DFT results

crystal  symmetry  system  theory  remark  highest Γ-point phonon frequency [cm^-1]  experiment
hexagonal TiNbC₂  P6̄m2  -  r²SCAN  without LO-TO splitting  658  -
tetragonal MgHgSn₂P₄  I4̄  +0.8% uniaxial strain along [001]  MACE-MPA-0 (machine-learned potential)  without LO-TO splitting  346  -
rhombohedral Zn₄S₂SeTe  R3m  -  PET-MAD-S 1.6 (machine-learned potential)  without LO-TO splitting  329  -
orthorhombic Sr₂Cu₂In  Immm  -  PET-OMAD-S (machine-learned potential)  without LO-TO splitting  137  -
VIr3  Pm-3m  -  BEEF-vdW  without LO-TO splitting  176  -
tetragonal SrRhGe₃  I4mm  at 5 GPa  r²SCAN  without LO-TO splitting  258  -
CuAlO2  I-42d  -  HSE06  without LO-TO splitting  800  CuAlO2 (delafossite, R-3m): highest zone-centre phonon = 767 cm⁻¹ (powder, Raman spectroscopy)
hexagonal Rb₃AgTe  P6₃/m  on the lattice of Cs3AgTe  PBEsol  without LO-TO splitting  153  -
tetragonal BSi₂As  I4̄2d  -  PET-MAD-S 1.6+D3(BJ) (machine-learned potential)  without LO-TO splitting  746  -
rhombohedral Li₂CdSnBr₆  R3  +1.5% biaxial strain in the (10-10) plane, other dimensions held  PBEsol  without LO-TO splitting  226  -
monoclinic Li₅InO₄  C2/m  -  PBEsol  without LO-TO splitting  631  -
rhombohedral NaAg₂AlF₆  R3̄  -  PET-MAD-S 1.6+D3(BJ) (machine-learned potential)  without LO-TO splitting  589  -
monoclinic BaPAs  P2₁/m  -  SevenNet-0 (machine-learned potential)  without LO-TO splitting  350  -
BeBiO3  R3  -  r²SCAN  without LO-TO splitting  821  -
rhombohedral Ti₂PtNiGe₂  R3m  -  r²SCAN  without LO-TO splitting  299  -
orthorhombic PtZn₂Cu  Cmmm  -  HISS  without LO-TO splitting  229  -
tetragonal In₃Sc₂Os  P4/mmm  -  PBEsol  without LO-TO splitting  297  -
orthorhombic gold difluoride  Cmce  -1% uniaxial strain along [001]  r2SCAN+D3(BJ)  without LO-TO splitting  493  -
Ruddlesden–Popper Sr₃Ti₂O₇  -  +2.25% shear strain between [100] and [001]  r2SCAN+D3(BJ)  without LO-TO splitting  699  -
rhombohedral CdGaAsSe  R3m  -  PET-OMat-S (machine-learned potential)  without LO-TO splitting  231  -
orthorhombic In₄AlP₄Sb  Imm2  -0.75% uniaxial strain along [010]  HSE06  without LO-TO splitting  403  -
tetragonal LiCd₂GaO₄  I4̄2m  -  PBEsol  without LO-TO splitting  612  -
orthorhombic TaW₃Mo₄  Pmmm  on the lattice of TaNb3Mo4  PBEsol  without LO-TO splitting  249  -
Ca2ScAgO4  P4/mmm  -  MACE-MPA-0+D3(BJ) (machine-learned potential)  without LO-TO splitting  761  -